In2Ga2Se3Te3 in P2/m was studied in r2SCAN+D3(BJ), where its ⟨d⟩ from the In site to its 6 NNs equals 2.839 Å. Within M06-HF, AuAgSr2O4 in C2/m is found to have a calculated minimum direct band gap of 9.069 eV. Ir4MnNd2As3 in P-4m2 was studied in DFT (r2SCAN), where its enthalpy of formation equals -0.84 eV atom⁻¹. Within hybrid DFT (HSE06), Cr4Al23 in P63/mmc is found to have a calculated E_g of 0.00 eV. Within DFT (PBEsol), SnZrHf4N8 in Amm2 (under uniaxial strain of -2.4% in the [010] direction) is found to have an energy difference ΔE with respect to the unstrained lattice of 12.10 meV per atom and a uniaxial stress (tension positive) of -13.62 GPa. Within MS2, lead metasilicate (PbSiO3) in Pm-3m is found to have an enthalpy of formation of -1.75 eV atom⁻¹. Experiment gives PbSiO3 (alamosite, P2/c) a formation enthalpy of -273.83 kcal/mol, or -2.3749 eV/atom. AgAl3Bi2Se2 in P-4m2 (at 3 GPa) was studied in hybrid DFT (HSE06), where its relative change in volume ΔV/V_0 equals -5.322 %. Ga2ZnBaGe in C2 was studied in PET-OMat-S (machine-learned potential), where its enthalpy of formation equals -0.37 eV atom⁻¹. An ultrathin sheet of TaHfS2Se2 (ε_biax = +4.8% in plane) was studied in DFT (PBEsol), where its DOS within ~0.2 eV of E_F equals 0.445 states/eV per atom, its energy difference ΔE with respect to the unstrained lattice equals 46.85 meV per atom and its mean in-plane stress (σ_xx + σ_yy)/2 (negative in compression) equals 4.028 N/m. PbCs2Cl5Br in I4mm was studied in PET-MAD-S 1.6 (machine-learned potential), where its enthalpy of formation equals -1.60 eV atom⁻¹. HgZn2Te3 in P1 was studied in SevenNet-l3i5+D3(BJ) (machine-learned potential), where its atomic volume equals 27.2 Å^3/atom. Within DFT (PBEsol), Ca2N2Br in C2/c (+1% biaxial strain in the (010) plane, other dimensions held) (remark: doubtful: the average over energy may be far from the value at the Fermi level itself, and can even change the other way) is found to have a DOS within ~0.2 eV of E_F of 0.425 states/eV per atom. As4Se2S3 in C2/c (ε = -3.6% along [100], all other strain components zero) was studied in rev-vdW-DF2 (remark: doubtful), where its k at 589 nm equals 1.742. IrCo2NiGa4 in R-3m was studied in HSE12s, where its calculated E_g equals 0.00 eV. Within DFT (r2SCAN), SnLi2MgS4 in I-42m is found to have an atomic volume of 22.0 Å^3/atom. Within PET-MAD-S 1.6 (machine-learned potential), GaCdIr2 in Fm-3m is found to have a frequency of the lowest Γ-point optical mode (negative values denote imaginary frequencies) of 113.2 1/cm. Within CHGNet 0.3.0 (machine-learned potential), Mg2Ca6CN in P4/mmm (external pressure of 2 GPa) is found to have an atomic volume of 24.7 Å^3/atom. Within hybrid DFT (HSE06), AuWBa2O6 in C2/m is found to have a calculated E_g of 0.00 eV. Fe3Co4Ni5 in Pmm2 was studied in PET-OMat-S (machine-learned potential), where its frequency of the lowest Γ-point optical mode (negative values denote imaginary frequencies) equals 113.9 1/cm. Within vdW-DF-cx, Ta12Os3Ir in I4/mmm (remark: doubtful: it includes the strain energy of another functional's geometry) is found to have an enthalpy of formation of -0.28 eV atom⁻¹. Within MACE-MPA-0 (machine-learned potential), NiPd6Co2 in Fmmm (biaxially strained by +1.5% in the (001) plane, cell otherwise fixed) is found to have an energy difference ΔE with respect to the unstrained lattice of 7.152 meV per atom and an average in-plane stress (tensile positive) of 5.189 GPa. Hg3MnSe4 in P-43m (biaxially strained by +1% in the (111) plane, cell otherwise fixed) was studied in hybrid DFT (HSE06) (remark: doubtful), where its calculated E_g equals 0.21 eV. Within M06, ScLiK2Br6 in P4/mcc is found to have an optical absorption threshold at 10 per micron of 4.652 eV, a R(589 nm) of 8.421 %, a n(589 nm) of 1.818, a k at 589 nm of 0.000, a n(193 nm) of 1.782 and a k at 193 nm of 0.419. Within PET-OMat-S (machine-learned potential), CuNpPO in P4/nmm (under uniaxial strain of +0.8% in the [001] direction) is found to have an atomic volume of 14.6 Å^3/atom. Experiment gives unstrained CuNpPO (P4/nmm) a volume of 14.57 Å³/atom (100 K, diffraction). Within hybrid DFT (HSE06), Sn2Pb4Se5Te in P3m1 (sheared by +1.2% between the [1-100] and [11-20] axes) is found to have a calculated minimum direct band gap of 0.334 eV. PbSb2O6 in P-31m (-4.5% biaxial strain in the (0001) plane) was studied in PBE0@PBE, where its calculated E_g equals 4.61 eV. When PbSb2O6 (P-31m) is measured, the optical gap is 3.54 eV (taking the edge as indirect, at an unstated temperature, by diffuse reflectance, on a powder). MnMgSe2 in P-4m2 (biaxially strained by +2% in the (001) plane, cell otherwise fixed) was studied in DFT (LDA), where its reciprocal of the direction-averaged inverse hole effective mass equals 0.331 m_0, its largest on-site spin moment equals 4.163 μ_B, its magnetocrystalline anisotropy per atom (positive favours an easy axis over an easy plane) equals 0.030 meV per atom, its magnetocrystalline anisotropy energy per unit volume (positive values favor an easy axis) equals 0.183 MJ/m³ and its μ_orb of the most magnetic element equals 0.018 μ_B. GaCo2Fe in P4/mmm was studied in PET-OMat-S (machine-learned potential), where its second-order elastic constant C44 equals 123.7 GPa, its ν_VRH equals 0.301, its longitudinal acoustic velocity (polycrystalline average) equals 5.780 km s⁻¹, its aggregate shear-wave velocity V_S equals 3.084 km s⁻¹ and its elastic Debye temperature θ_D equals 451.2 K. Within PET-MAD-S 1.6 (machine-learned potential), Ba2IrRhSb2F2 in P-4m2 is found to have a frequency of the lowest Γ-point optical mode (negative values denote imaginary frequencies) of 58.86 1/cm. Within MACE-MPA-0 (machine-learned potential), Ti2TaMo in P4/mmm is found to have a VRH shear modulus G of 29.29 GPa, a Young's modulus (Voigt–Reuss–Hill average) of 82.12 GPa, a second-order elastic constant C11 of 167.2 GPa, a second-order elastic constant C12 of 121.3 GPa, a second-order elastic constant C13 of 115.3 GPa and a second-order elastic constant C33 of 230.3 GPa. C4H12Br4FeP in F-43m (external pressure of 1.5 GPa) was studied in r2SCAN+D3(BJ), where its atomic volume equals 13.4 Å^3/atom. Within DFT (PBEsol), FeNaCs2Br6 in Fm-3m (remark: not the ground state) is found to have a bulk modulus of 19 GPa.